Computed values

PW91 predicts that phosphorus at a substitutional site in trigonal tellurium (Te) [P3₁21, No. 152] (1/27 substitution) has a calculated gap between filled and empty levels of 0.000 eV.
r2SCAN gives the (100) surface of TaAs2 [C2/m] (16.2 Å film) a mean distance to the nearest neighbour of 2.603 Å, a distance between the film's outermost nuclei of 14.87 Å and a shortest distance between two atoms of 2.449 Å.
As measured, TiSe2 (P-3m1) has a volume of 21.80 Å³/atom (diffraction). PBE+D3(BJ) gives 1T-titanium diselenide [P-3m1, No. 164] a volume of 20.5 Å³/atom.
LDA gives tetragonal intermetallic CoNiAg₂Cu₄ [P4/nmm, No. 129] (remark: doubtful: it includes the strain energy of another functional's geometry) an energy of formation of 0.22 eV/atom.